Calculated properties

aluminium nitride (AlN) [F-43m, cubic] by SCAN => calculated minimum direct band gap 4.630 eV [expt.: AlN (F-43m): smallest direct gap = 5.93 eV (film, spectroscopic ellipsometry)]
AgHf2N3 [R-3m, rhombohedral] by DFT-PBEsol => effective mass of electrons 0.44 mₑ